Within DFT (r2SCAN), ordered Sn0.125Si0.875 in P2_1/m is found to have a lattice constant a of 6.857 Å, a b-axis length of 3.902 Å and a c-axis lattice parameter of 13.15 Å.

Within DFT-PBEsol, Co2SnGe in P21/c is found to have an electronic DOS in a window of about ±0.4 eV centered on the Fermi energy of 0.887 states/eV per atom, a GH of 62.70 GPa, a Hill Young's modulus EH of 165.3 GPa, a Voigt-Reuss-Hill Poisson ratio ν_VRH of 0.318, a longitudinal acoustic velocity (polycrystalline average) of 5.122 km s⁻¹ and a shear sound speed (polycrystalline) of 2.646 km s⁻¹.

Within optB86b-vdW, a (10-11) film of Ti3In2 (about 8 Å thick ({411} on the underlying cubic axes)) is found to have a workfunction of 4.27 eV.

Within N12, a (101) slab of Ru4FeGa5 in P4/mmm (t_film = 11.7 Å) is found to have a workfunction of 3.81 eV.

Within DFT (r2SCAN), the (110) surface of Co2Si in Pnma (4.4 Å film) is found to have a spin polarisation in the vicinity of the Fermi level of -15.36 % and a largest single-site spin moment (m_max) of 1.543 μB.

A (100) slab of Co2Cu5 in Immm (t_film = 4.9 Å) was studied in DFT-PBEsol, where its magnetic moment equals 0.48 μ_B/atom.

Within optPBE-vdW, a (10-10) slab of Fe7Co2 in P-3m1 (t_film = 13.7 Å) (remark: doubtful: it includes the strain energy of another functional's geometry) is found to have a surface energy σ of 2.65 J m-2.

Within AM05, AgSbSe3 in C2/m is found to have an average volume per atom of 27.5 Å^3/atom.

Within hybrid DFT (HSE06), a (001) film of SrZn (~12 Å thick) is found to have a computed energy gap of 0.00 eV.

Within DFT-PBEsol, the point defect Bi_Te in Cu2CdSiS2Te2 in C2 (1 out of 8) is found to have a computed largest gap near EF of 0.273 eV and a computed energy separation between the highest filled and lowest empty states of 0.000 eV.

A (10-10) slab of UAu2 in P6/mmm (t_film = 12.4 Å) was studied in DFT (r2SCAN) (remark: not the ground state), where its electronic DOS in a window of about ±0.2 eV centered on the Fermi energy equals 0.730 states/eV per atom, its spin polarisation in the vicinity of the Fermi level equals 54.39 % and its largest single-site spin moment (m_max) equals 2.995 μB.

The point defect P_Sb in a sheet of SbBO3 (1 out of 6) was studied in BEEF-vdW (remark: doubtful), where its VBM depth below vacuum equals 6.29 eV.

A (010) film of Nb3WMo2 (~8 Å thick ({100} of the parent tetragonal lattice)) was studied in DFT (r2SCAN), where its workfunction equals 3.83 eV.

A sheet of AgS2 in Fmmm (1 layer thick) was studied in rVV10, where its computed min. direct gap equals 0.757 eV.

L10 NiPt was studied in DFT (r2SCAN), where its electronic DOS in a window of about ±0.4 eV centered on the Fermi energy equals 1.040 states/eV per atom, its spin polarisation in the vicinity of the Fermi level equals -59.35 % and its largest single-site spin moment (m_max) equals 0.961 μB. Measurements on Ni0.5Pt0.5 (alloy, Fm-3m) find an ordered moment of 0.28 μB (for Ni, magnetic diffuse neutron scattering).

Within optB88-vdW, LuCl2Br in C2/m is found to have an enthalpy of formation of -2.60 eV atom⁻¹.

Within TASK, the point defect Mn_Cr in Cr2Ag2SbS6 in C2/m (1 out of 6) (remark: doubtful: the moment doesn't fit the electron count, so bands are partly filled on this k-mesh) is found to have a total spin magnetic moment of the cell of 16.41 μB and a largest single-site spin moment (m_max) of 4.045 μB.

Within HISS, the point defect Cu_Co (site 2 of 2) in CaCo2P2 in P3_221 (1 out of 12) is found to have a computed energy separation between the highest filled and lowest empty states of 0.037 eV.

ordered Sn0.8Ge0.2Te in I4 was studied in optPBE-vdW, where its computed largest gap near EF equals 0.628 eV and its computed energy separation between the highest filled and lowest empty states equals 0.628 eV.

Within r²SCAN+rVV10, a (010) slab of MgTi4N5 in Immm (t_film = 4.2 Å) is found to have a workfunction of 2.61 eV.

The point defect S_O (next to 4 La) in pyrochlore La2Ir2O7 (1 out of 28) was studied in SevenNet-l3i5 (machine-learned potential), where its ΔE_sub equals 6.39 eV.

Ir substituting for Nb in CrB-type NbB in Cmcm (1 in 14) was studied in r²SCAN+SOC (remark: doubtful: it includes the strain energy of another functional's geometry), where its ΔE_sub equals 2.00 eV.

Cs2PbSbH in P2_1/m was studied in DFT-PBEsol, where its Debye temperature from elastic constants equals 104.1 K.

Within r²SCAN-L, the point defect Sb_Nb in CuAu-type NbIr (1 out of 16) (remark: doubtful: it includes the strain energy of another functional's geometry) is found to have a ΔE_sub of 1.02 eV.

Within AM05, the point defect Hf_Ti in Ti2NbAl9 in I4/mmm (1 out of 8) (remark: doubtful: it includes the strain energy of another functional's geometry) is found to have a ΔE_sub of 0.11 eV.

Within DFT-PBEsol, the point defect Pt_Ag in Ag3NO3Se in R3c (1 out of 12) is found to have a computed largest gap near EF of 0.349 eV and a computed energy separation between the highest filled and lowest empty states of 0.000 eV.

Within DFT-PBEsol, the point defect P_S (site 3 of 3) in ordered CdS0.6Te0.4 in Cm (1 out of 9) is found to have a ΔE_sub of 2.00 eV.

The (10-11) surface of Co2AgSn4 in R-3m (10.7 Å film) was studied in hybrid DFT (HSE06), where its electronic DOS in a window of about ±0.2 eV centered on the Fermi energy equals 0.505 states/eV per atom.

Within vdW-DF-cx, the (100) surface of Pt5In in C2/m (9.2 Å film) (remark: doubtful: it includes the strain energy of another functional's geometry) is found to have a surface energy σ of 1.77 J m-2.

A (10-11) slab of Mo6Ni7 in R-3m (t_film = 8.0 Å) was studied in EAM (force field), where its surface energy σ equals 2.25 J m-2.

The point defect Ru_Y (17-fold site) in YSi3 in I4/mmm (1 out of 8) was studied in DFT (r2SCAN), where its electronic DOS in a window of about ±0.4 eV centered on the Fermi energy equals 0.334 states/eV per atom.

The neutral point defect Vac_Cu in CuBi3O6 in P2/m (40-atom cell, μi = μi(pure element)) was studied in DFT (r2SCAN), where its formation enthalpy equals 3.10 eV.